Calculations on Nb6RuSn (Pm-3) with DFT (r2SCAN) yield a density of 9.076 g/cm³, a mean distance to the nearest neighbour of 2.619 Å, a lattice constant a of 5.220 Å and a mean distance from the Ru site to its 12 nearest neighbours of 2.898 Å.

With DFT (r2SCAN), we obtain for Cs3NaAuI2Cl (Pm, no. 6) a density of 3.862 g/cm³, a mean distance to the nearest neighbour of 3.222 Å, a lattice constant a of 8.702 Å, a lattice constant b of 5.281 Å, a lattice constant c of 8.859 Å and a β of the conventional cell of 106.5 °.

Calculations on PdAuSn (F-43m, no. 216) with DFT (r2SCAN) yield a density of 11.20 g/cm³, a mean distance to the nearest neighbour of 2.729 Å, a lattice constant a of 6.302 Å and a mean distance from the Pd site to its 4 nearest neighbours of 2.729 Å.

Calculations on Ca3ZnN2O (P4/mmm) with DFT (r2SCAN) yield a density of 3.538 g/cm³, a mean distance to the nearest neighbour of 2.125 Å, a lattice constant a of 3.533 Å, a lattice constant c of 8.634 Å and a mean distance from the Ca site to its first shell of neighbours of 2.475 Å.

Calculations on BaIrH6 (R-3m, no. 166) with DFT (r2SCAN) yield a density of 5.760 g/cm³, a mean distance to the nearest neighbour of 1.794 Å, a lattice constant a of 6.947 Å, a lattice constant c of 6.944 Å and a mean distance from the H site to its first shell of neighbours of 1.666 Å.

Calculations on Ga4Al3N3Sb4 (R3m, no. 160) with DFT (r2SCAN) yield a density of 5.167 g/cm³, a mean distance to the nearest neighbour of 2.197 Å, a lattice constant a of 3.793 Å, a lattice constant c of 68.76 Å and a mean distance from the N site to its 4 nearest neighbours of 2.145 Å.

Calculations on YSi2TaS8 (I-4m2) with DFT (r2SCAN) yield a density of 3.765 g/cm³, a mean distance to the nearest neighbour of 2.212 Å, a lattice constant a of 8.360 Å, a lattice constant c of 7.350 Å and a mean distance from the S site to its first shell of neighbours of 2.120 Å.

With DFT (r2SCAN), we obtain for Ta3PtB4 (Pmmm, no. 47) a density of 14.77 g/cm³, a mean distance to the nearest neighbour of 2.094 Å, a lattice constant a of 3.121 Å, a lattice constant b of 3.375 Å, a lattice constant c of 8.341 Å and a mean distance from the Ta site to its first shell of neighbours of 2.432 Å.

With DFT (r2SCAN), we obtain for Rb2SnCl6 (P-3m1) a density of 3.168 g/cm³, a mean distance to the nearest neighbour of 2.691 Å, a lattice constant a of 7.112 Å, a lattice constant c of 6.012 Å and a mean distance from the Sn site to its 6 nearest neighbours of 2.450 Å.

With DFT (r2SCAN), we obtain for Ag4Au2TaNbS8 (P-4m2, no. 115) a density of 5.162 g/cm³, a mean distance to the nearest neighbour of 2.412 Å, a lattice constant a of 8.613 Å, a lattice constant c of 5.880 Å, a mean distance from Ag to its 4 nearest neighbours of 2.546 Å and a mean distance from Au to its 4 nearest neighbours of 2.502 Å.

With DFT (r2SCAN), we obtain for Zr2PdAg3In2 (P-4m2, no. 115) a density of 9.261 g/cm³, a mean distance to the nearest neighbour of 2.888 Å, a lattice constant a of 4.756 Å, a lattice constant c of 6.676 Å and a mean distance from the Ag site to its 8 nearest neighbours of 2.913 Å.

Calculations on NaTe (P-1) with DFT (r2SCAN) yield a density of 3.511 g/cm³, a mean distance to the nearest neighbour of 2.991 Å, a lattice constant a of 5.226 Å, a lattice constant b of 5.456 Å, a lattice constant c of 6.182 Å and a mean distance from the Te site to its first shell of neighbours of 2.852 Å.

With DFT (r2SCAN), we obtain for RbLaSeTe (R3m) a density of 4.749 g/cm³, a mean distance to the nearest neighbour of 3.227 Å, a lattice constant a of 4.594 Å, a lattice constant c of 24.73 Å and a mean distance from the Rb site to its 6 nearest neighbours of 3.598 Å.

With DFT (PBEsol), we obtain for InSb2S (P-1, no. 2) a density of 5.987 g/cm³, a mean distance to the nearest neighbour of 2.721 Å, a lattice constant a of 4.059 Å, a lattice constant c of 8.757 Å and a mean distance from the S site to its 3 nearest neighbours of 2.593 Å.

Calculations on PrSeF (P4/nmm, no. 129) with DFT (PBEsol) yield a density of 7.015 g/cm³, a mean distance to the nearest neighbour of 2.678 Å, a lattice constant a of 3.987 Å, a lattice constant c of 7.115 Å and a mean distance from the Se site to its 13 nearest neighbours of 3.217 Å. Measurements on it find a = 4.053, c = 7.13 Å (X-ray diffraction).

Calculations on ScZrRuFe (F-43m, no. 216) ((001)-plane biaxial strain: -2.25%) with DFT (r2SCAN) yield a density of 7.816 g/cm³, a mean distance to the nearest neighbour of 2.725 Å, a shortest distance from Sc to its first shell of neighbours of 2.725 Å, a longest distance from Sc to its first shell of neighbours of 2.725 Å and a strain normal to the (001) plane of 1.387 %.

Calculations on Y2Rh3Cu (R-3m, no. 166) with DFT (PBEsol) yield a density of 9.052 g/cm³, a mean distance to the nearest neighbour of 2.687 Å, a lattice constant a of 5.351 Å, a lattice constant c of 12.21 Å and a mean distance from the Rh site to its 6 nearest neighbours of 2.635 Å.

Calculations on Pb2C (I-4m2, no. 119) with DFT (r2SCAN) yield a density of 9.458 g/cm³, a mean distance to the nearest neighbour of 2.468 Å, a lattice constant a of 3.687 Å, a lattice constant c of 22.03 Å and a mean distance from the Pb site to its first shell of neighbours of 2.640 Å.

Calculations on Ba4TeSeH4 (Cmmm, no. 65) with DFT (r2SCAN) yield a density of 4.893 g/cm³, a mean distance to the nearest neighbour of 2.845 Å, a lattice constant a of 6.094 Å, a lattice constant b of 13.89 Å, a lattice constant c of 6.095 Å and a mean distance from Te to its 20 nearest neighbours of 3.937 Å.

Calculations on Be4S3O (P-43m, no. 215) with DFT (r2SCAN) yield a density of 2.513 g/cm³, a mean distance to the nearest neighbour of 1.883 Å, a lattice constant a of 4.610 Å, a mean distance from S to its 4 nearest neighbours of 2.086 Å and a mean distance from O to its 4 nearest neighbours of 1.762 Å.

With DFT (r2SCAN), we obtain for CuHfO3 (R3c, no. 161) a density of 8.519 g/cm³, a mean distance to the nearest neighbour of 2.041 Å, a lattice constant a of 5.219 Å, a lattice constant c of 14.38 Å and a mean distance from the Cu site to its 3 nearest neighbours of 2.045 Å.

Calculations on Mg4InNbO8 (F-43m) with DFT (r2SCAN) yield a density of 4.509 g/cm³, a mean distance to the nearest neighbour of 1.963 Å, a lattice constant a of 8.608 Å and a mean distance from the In site to its 4 nearest neighbours of 2.032 Å.

With DFT (r2SCAN), we obtain for TaPtAl (F-43m, no. 216) (uniaxially strained by -1.2% along [110]) a density of 12.24 g/cm³, a mean distance to the nearest neighbour of 2.602 Å, a shortest distance from Ta to its first shell of neighbours of 2.603 Å, a longest distance from Ta to its first shell of neighbours of 2.616 Å and a mean transverse strain of 0.359 %.

With DFT (r2SCAN), we obtain for VP2 (P6/mmm, no. 191) a density of 4.846 g/cm³, a mean distance to the nearest neighbour of 2.460 Å, a lattice constant a of 4.261 Å, a lattice constant c of 2.460 Å and a mean distance from the P site to its 3 nearest neighbours of 2.460 Å. Measurements on VP2 (C2/m) find a density of 4.557 g/cm³ (X-ray).